Calculated properties

C [Fd-3m] / PBEsol / m_e*: 0.40 mₑ; vs lab value: electron mass = 0.386 m_e (diamond, single crystal, conductivity, time-resolved cyclotron resonance)
cubic silver oxide [No. 224] / SevenNet-0 (machine-learned potential) / mean atomic volume: 18.9 Å³/atom; vs lab value: volume = 17.98 Å³/atom (diffraction)
Cr3Si [Pm-3n] / LDA / E_form: -0.40 eV per atom; vs lab value: formation enthalpy = -30 kcal/mol (298 K)
ZrIr3 [No. 194] / PBEsol / mean atomic volume: 15.3 Å³/atom; vs lab value: ZrIr3 (Pm-3m): volume = 15.29 Å³/atom (diffraction)
ScPt2Sn [Fm-3m] / PBEsol (remark: without LO-TO splitting) / ω_max(Γ): 211 cm-1
MgC2 (magnesium acetylide) [No. 139] / PBEsol / calculated band gap: 1.31 eV
Al [Fm-3m], +2% uniaxial strain along [001] / PBEsol / calculated density: 2.748 g cm⁻³ / ⟨d_NN⟩: 2.822 Å / min. Al–1NN distance: 2.822 Å / maximum first-shell bond length around aluminum: 2.859 Å / mean transverse strain ε_trans: -0.564 %; vs lab value: unstrained Al (cubic, Fm-3m): density = 2.7 g/cm³ (293 K)
B1 sodium bromide / LDA / hole eff. mass (directional harmonic avg.): 0.913 mₑ